Simulation summary

Sc2Cu2Ga (space group P4/mbm), +2.4% uniaxial strain along [110]
functional: AM05
remark: doubtful
density of states within about 0.2 eV of the Fermi level: 0.734 states/eV per atom

Pb₄Se₃Te, 2D form
functional: LDA
remark: doubtful
electron affinity: 3.63 eV

Hf₄Zr₂FeAs₂ (space group Amm2), uniaxial strain ε = -3% along [010]
functional: SOGGA
density of states within about 0.2 eV of the Fermi level: 0.911 states/eV per atom
energy relative to the unstrained cell: 9.659 meV/atom
uniaxial stress, positive in tension: -5.314 GPa

Na₃CrH₆ (space group C2/m), (001) in-plane biaxial strain of -1.5%, no out-of-plane cell relaxation
functional: r2SCAN
mean electron effective mass: 0.82 m_e

Rb2ZrBr6 (space group Fm-3m)
functional: HSE06
calculated smallest direct gap: 3.929 eV

SrPtSbAs (space group P-1)
functional: PET-OMAD-S (machine-learned potential)
formation energy: -0.77 eV/atom

Mg₃Ni₃P₄ (space group P-43m)
functional: MACE-MPA-0 (machine-learned potential)
remark: without LO-TO splitting
highest zone-center phonon frequency: 334 cm-1

C₁₄H₈Hg₂I₄S₆ (space group P-1), (001) in-plane biaxial strain of +2.25%, no out-of-plane cell relaxation
functional: r2SCANh
calculated band gap: 2.72 eV

PdIn (space group C2/m)
functional: MACE-MPA-0 (machine-learned potential)
shear modulus (Hill average): 37.39 GPa
Young's modulus (Hill average): 99.00 GPa
energy relative to the CsCl type structure: -8.21 meV/atom
Poisson's ratio (Hill average): 0.324
longitudinal speed of sound in a polycrystal: 3.885 km/s
transverse speed of sound in a polycrystal: 1.983 km/s

Rb₂Cu₂TiS₄ (space group P4₂/mcm)
functional: WC
calculated band gap: 1.61 eV
measured: band gap 2.19 eV (optical absorption)

La₄BiS₇ (space group P-4m2), external pressure of 1 GPa
functional: PBEsol
calculated band gap: 0.00 eV

Au₂AgPd₂Zn₂ (space group C2/m), using the Au₂AgCu₂Zn₂ cell parameters
functional: r2SCAN
density of states within about 0.2 eV of the Fermi level: 0.308 states/eV per atom

RuGe2 (space group P4/mmm)
functional: HSE06
remark: doubtful: it includes the strain energy of another functional's geometry
formation energy: -0.28 eV/atom

TiMoPd₄ (space group C2/m)
functional: PBEsol
elastic Debye temperature: 399.2 K

V₅Al₂C₃ (space group R-3m)
functional: r2SCAN+D3(BJ)-ATM
density of states within about 0.2 eV of the Fermi level: 0.500 states/eV per atom

BaZn₂Bi₂ (space group P-3m1)
functional: PET-OMAD-S (machine-learned potential)
remark: doubtful: the cell is unstable against strain in DFT
elastic constant C11: 62.24 GPa
elastic constant C12: 21.00 GPa
elastic constant C13: 31.27 GPa
elastic constant C33: 47.49 GPa
elastic constant C44: -6.39 GPa